First-principles data

Within HSE06@PBE, rubidium substituting for potassium in high-pressure rhombohedral ClKO3 (1 in 7) is found to have a calculated widest DOS gap near the Fermi level EF of 6.686 eV and a calculated HOMO-LUMO energy gap ΔEHL of 6.686 eV. When undoped ClKO3 (P21/m) is measured, the band gap is 8.0 eV (reflection and photoemission yield spectra).

Ga2In2S3Se (P3m1) was studied in PBE+D3(BJ), where its calculated widest DOS gap near the Fermi level EF equals 0.772 eV and its calculated HOMO-LUMO energy gap ΔEHL equals 0.772 eV.

Ge4SSe2Te (Pm) was studied in LDA, where its calculated widest DOS gap near the Fermi level EF equals 0.505 eV and its calculated HOMO-LUMO energy gap ΔEHL equals 0.505 eV.

silicon dioxide (P6_322) was studied in HSE06, where its calculated widest DOS gap near the Fermi level EF equals 7.201 eV and its calculated HOMO-LUMO energy gap ΔEHL equals 7.201 eV. When SiO2 (phase not stated) is measured, the band gap is 9.0 eV (300 K).

A neutral oxygen monovacancy (site 2 of 6) in Al2GaInO6 (Cm) (30-atom cell) was studied in PBE0@PBE, where its calculated widest DOS gap near the Fermi level EF equals 2.821 eV and its calculated HOMO-LUMO energy gap ΔEHL equals 2.821 eV.

Within PBEsol, nitrogen substituting for oxygen in anti-CdCl2-type cesium monoxide (R-3m) (8.33% N) is found to have a calculated widest DOS gap near the Fermi level EF of 0.299 eV and a calculated HOMO-LUMO energy gap ΔEHL of 0.267 eV. Experimentally, Cs2O (R-3m) has a band gap of 2.0 eV (n-type).

A neutral indium-on-gallium antisite (site 1 of 3) in As2GaIn (P1) (24-atom cell) was studied in HSE06, where its calculated widest DOS gap near the Fermi level EF equals 0.770 eV and its calculated HOMO-LUMO energy gap ΔEHL equals 0.770 eV. In the lab, Ga0.5In0.5As (alloy) shows a band gap of 0.8 eV (polycrystal, 100 K, direct, n = 5e16 to 2.5e18 cm-3, photoconductivity).

rutile GeO2 (P42/mnm) was studied in HSE06@PBE, where its calculated widest DOS gap near the Fermi level EF equals 3.547 eV and its calculated HOMO-LUMO energy gap ΔEHL equals 3.547 eV. Measurements on it find a band gap of 4.6 eV (rutile).

O8Si3Sn (Cmmm) was studied in HSE06@PBE, where its calculated widest DOS gap near the Fermi level EF equals 5.510 eV and its calculated HOMO-LUMO energy gap ΔEHL equals 5.510 eV.

A neutral oxygen monovacancy (site 2 of 6) in BiNb2O10Ta (Amm2) (28-atom cell) was studied in PBE0@PBE, where its calculated widest DOS gap near the Fermi level EF equals 3.626 eV and its calculated HOMO-LUMO energy gap ΔEHL equals 3.626 eV.

MgAl2O4 (Imma) was studied in HSE03, where its calculated widest DOS gap near the Fermi level EF equals 6.054 eV and its calculated HOMO-LUMO energy gap ΔEHL equals 6.054 eV.

A neutral sulfur monovacancy in strontium disulfide (I4/mcm) (24-atom cell) was studied in revTPSS, where its calculated widest DOS gap near the Fermi level EF equals 1.723 eV and its calculated HOMO-LUMO energy gap ΔEHL equals 1.723 eV. Measurements on SrS2 (C2/c) find a band gap of 2.47 eV (nanostructure, diffuse reflectance).